Calculated properties

Q: What does PBE give for Cd7S3Se2Te2 (Imm2) (-0.5% biaxial strain in the (010) plane)?
A: The harmonic mean of the directional hole effective masses is 0.157 m0, the ΔE vs. the undeformed cell is 0.469 meV atom⁻¹ and the mean biaxial stress (tension positive) is -0.359 GPa.

Task: estimate the r2SCAN result for MoPd<sub>2</sub>NiGe<sub>2</sub> (P-4m2).
Answer: average volume per atom 15 Å³ per atom

Task: estimate the PET-MAD-S 1.6 (machine-learned potential) result for CsTlAs<sub>2</sub>F<sub>12</sub> (P-1) (-2.4% biaxial strain in the (001) plane).
Answer: ΔE vs. the undeformed cell 1.669 meV atom⁻¹ and mean biaxial stress (tension positive) -0.704 GPa

Q: What does PBEsol give for Fe2CoPt (Pmmm) (on the lattice of Fe2CoNi)?
A: The density of states within about 0.2 eV of the Fermi energy is 1.462 states/eV per atom, the average Fermi velocity is 2.385 10⁵ m/s, the degree of spin polarisation around E<sub>F</sub> is 41.10 % and the largest atomic spin magnetic moment is 1.978 μB.

Task: estimate the PBEsol result for GaBP<sub>2</sub> (P3m1) (+2% biaxial strain in the (0001) plane, other dimensions held) (remark: without LO-TO splitting).
Answer: ω<sub>max</sub>(Γ) 695 1/cm

Task: estimate the PBE result for CrF3 (R-3c).
Answer: largest atomic spin magnetic moment 2.708 μB
As measured, it has an ordered moment of 3 μB (for Cr, 4.2 K).

Q: What does PBEsol give for HfZr<sub>2</sub>SiO<sub>8</sub> (Pm)?
A: The ⟨d<sub>NN</sub>⟩ (Zr site, 6-fold coordination) is 2.083 Å.

Q: What does PBE give for RbFeTe<sub>2</sub> (C2/c) (+0.75% biaxial strain in the (100) plane)?
A: The magnetic moment per atom is 0.0 Bohr magnetons per atom.

Q: What does LAK give for MgZn<sub>2</sub>Se<sub>3</sub> (P3m1)?
A: The computed bandgap energy is 2.4 eV.

Task: estimate the r2SCAN result for Ba<sub>3</sub>WO<sub>6</sub> (R-3) (+1.6% biaxial strain in the (0001) plane).
Answer: lattice parameter a 10.49 Å, c 11.80 Å, ρ<sub>calc</sub> 6.134 g/cm3, ⟨d<sub>NN</sub>⟩ 2.154 Å, shortest W nearest-neighbour distance 1.948 Å and maximum first-shell W–neighbour separation r<sub>max</sub> 1.957 Å

Q: What does PBE+U give for Mn3SnP4O16 (Pm)?
A: The formation enthalpy is -2.5 eV/atom.

Task: estimate the PBEsol result for Au<sub>3</sub>Cu (Pm-3m) (+1.5% biaxial strain in the (001) plane, other dimensions held).
Answer: average Fermi velocity 8.842 10⁵ m/s

Task: estimate the PBEsol result for a freestanding sheet of NiO<sub>8</sub>Cl<sub>2</sub> (-0.5% biaxial strain in its plane).
Answer: computed bandgap energy 1.4 eV

Task: estimate the PET-OMAD-S (machine-learned potential) result for Zr<sub>6</sub>CN<sub>3</sub> (R3) (+2.25% uniaxial strain along [0001]).
Answer: average volume per atom 14 Å³ per atom

Q: What does PBE give for LuYIn<sub>4</sub>Ga<sub>2</sub> (Pmm2) (remark: doubtful: it includes the strain energy of another functional's geometry)?
A: The formation enthalpy is -0.4 eV/atom.

Task: estimate the PBEsol result for InAs (at 3 GPa).
Answer: average volume per atom 27 Å³ per atom
As measured, InAs (F-43m) at ambient pressure has a volume of 27.79 Å³/atom (diffraction).

Q: What does revTPSS give for Ti<sub>5</sub>C<sub>2</sub>N<sub>3</sub> (I4/mmm) (+1% biaxial strain in the (110) plane, other dimensions held)?
A: The computed bandgap energy is 0.0 eV.

Q: What does r2SCAN give for body-centered cubic Ni?
A: The average volume per atom is 10 Å³ per atom.
When Ni (Fm-3m) is measured, the volume is 10.94 Å³/atom (diffraction).

Task: estimate the PET-MAD-S 1.6 (machine-learned potential) result for TaNbAsP (Imm2) (remark: without LO-TO splitting).
Answer: ω<sub>max</sub>(Γ) 356 1/cm

Q: What does LDA give for Ge<sub>4</sub>SSe<sub>3</sub> (Pm) (-1% biaxial strain in the (001) plane)?
A: The electron effective mass is 0.23 m0.

Q: What does PBE+D3(BJ) give for 4H-SnS2 (P63mc)?
A: The lowest q = 0 optical phonon frequency ν<sub>opt</sub> (minus sign if imaginary) is 29.03 1/cm and the mean high-frequency relative permittivity is 7.939.
When SnS2 (P-3m1) is measured, the electronic permittivity is 7.6 (in the basal plane).

Task: estimate the PBE result for Co<sub>20</sub>Ga<sub>3</sub>C<sub>6</sub> (Fm-3m).
Answer: magnetic moment per atom 0.5 Bohr magnetons per atom

Task: estimate the PET-OMAD-S (machine-learned potential) result for vacancy-ordered double perovskite Cs<sub>2</sub>SnCl<sub>6</sub> (at 0.5 GPa).
Answer: average volume per atom 30 Å³ per atom
Experiment gives Cs2SnCl6 (Fm-3m) at ambient pressure a volume of 30.78 Å³/atom (diffraction).

Q: What does LDA give for c-BN (-2% biaxial strain in the (001) plane)?
A: The mean high-frequency relative permittivity is 4.516, the directionally averaged long-wavelength refractive index is 2.125 and the extraordinary minus ordinary refractive index is 0.033.
In the lab, unstrained BN (cubic, F-43m) shows an electronic permittivity of 4.5 (300 K). In the lab, unstrained BN (hexagonal layered (hBN), P63/mmc) shows a size of the birefringence of 0.9 (single crystal, at 250 nm, optically negative, imaging spectroscopic ellipsometry). In the lab, unstrained BN (zincblende, F-43m) shows a refractive index of 2.1 (300 K).

Task: estimate the PBE+D3(BJ) result for In<sub>3</sub>Ga<sub>3</sub>S<sub>2</sub>Se<sub>4</sub> (Cm) (-2.25% biaxial strain in the (001) plane).
Answer: average volume per atom 25 Å³ per atom

Task: estimate the r2SCAN result for CaMn5O8 (C2).
Answer: magnetic moment per atom 0.4 Bohr magnetons per atom

Task: estimate the LAK result for Ta4WTi2C7 (Cm) (-2.4% biaxial strain in the (001) plane).
Answer: computed bandgap energy 0.0 eV

Task: estimate the PBE result for AgCuBr<sub>2</sub> (R3m) (+0.75% uniaxial strain along [0001]).
Answer: computed smallest direct gap 0.375 eV

Task: estimate the PBE result for Sn3CdMgSe5 (Cm).
Answer: ρ<sub>calc</sub> 5.697 g/cm3, ⟨d<sub>NN</sub>⟩ 2.861 Å, lattice parameter a 13.84 Å, b 4.169 Å, c 10.23 Å and ∠(a, c) of the conventional cell 118.7 deg

Task: estimate the PBEsol result for ErTaC<sub>2</sub> (R-3m).
Answer: formation enthalpy -0.5 eV/atom

Q: What does LDA give for Tl<sub>2</sub>SbBi (P4/mmm) (-1% uniaxial strain along [001])?
A: The density of states within about 0.2 eV of the Fermi energy is 0.486 states/eV per atom, the average Fermi velocity is 6.578 10⁵ m/s, the ΔE vs. the undeformed cell is 0.046 meV atom⁻¹ and the uniaxial stress σ (positive in tension) is -0.344 GPa.

Task: estimate the PBE0@PBE result for LaLuO<sub>3</sub> (P3m1).
Answer: computed smallest direct gap 7.038 eV
When LaLuO3 (Pnma) is measured, the optical gap is 5.6 eV (at an unstated temperature, on a single crystal).